Simulation summary

1. SiMoN<sub>2</sub>Cl<sub>4</sub> (space group #38): LDA hole mass (harmonic mean over directions) 1.145 m_e
2. rocksalt cesium iodide, -1.5% isotropic strain within the (001) plane: PBEsol hole mass (harmonic mean over directions) 1.078 m_e, energy relative to the unstrained cell 2.397 meV/atom, mean in-plane stress, positive in tension -0.460 GPa
3. cubic AlLaO<sub>3</sub> (space group #221), under uniaxial strain of +1% in the [110] direction: LDA volume 10.5 Å³/atom; vs expt.: unstrained AlLaO3 (Pm-3m): volume 11.08 Å³/atom (diffraction)
4. Sn<sub>7</sub>Si (space group #156), under biaxial strain of +1.5% in the (10-10) plane, other dimensions fixed: r2SCAN mean distance to the nearest neighbour 2.768 Å, shortest distance from Sn to its first shell of neighbours 2.631 Å, longest distance from Sn to its first shell of neighbours 2.899 Å
5. CdMg<sub>3</sub>SeTe<sub>3</sub> (space group #123): PET-OMat-S (machine-learned potential) elastic constant C44 28.12 GPa
6. PtRhCo2 (space group R-3m): r2SCAN density of states within about 0.2 eV of the Fermi level 1.031 states/eV per atom, mean Fermi velocity 3.667 10⁵ m/s, spin polarisation near the Fermi level -67.97 %, largest spin moment on one atom 2.075 μB
7. TaCu (space group P-6m2): LDA density of states within about 0.2 eV of the Fermi level 0.625 states/eV per atom, mean Fermi velocity 5.097 10⁵ m/s
8. ABW-type CsAlSiO<sub>4</sub>: PBEsol longest distance from Al to its first shell of neighbours 1.770 Å
9. In<sub>3</sub>GaP<sub>2</sub>As<sub>2</sub> (space group #115): PBEsol elastic Debye temperature 282.1 K
10. TiNbAl<sub>6</sub> (space group #12): PET-OMat-S (machine-learned potential) volume 15.9 Å³/atom
11. PtNi4 (space group R-3m), +1% biaxial strain in the (0001) plane: rVV10 net magnetic moment 0.60 μB/atom
12. Cu2O (space group Pn-3m), +1.5% uniaxial strain along [111]: PBEsol lattice constant a 4.233 Å, density 6.268 g/cm³, mean distance to the nearest neighbour 1.833 Å, shortest distance from O to its first shell of neighbours 1.833 Å, longest distance from O to its first shell of neighbours 1.835 Å, mean transverse strain -0.731 %; vs expt.: unstrained Cu2O (Pn-3m): a = 4.27 Å; unstrained Cu2O (cuprite, Pn-3m): density 6.14 g/cm³ (from specific gravity)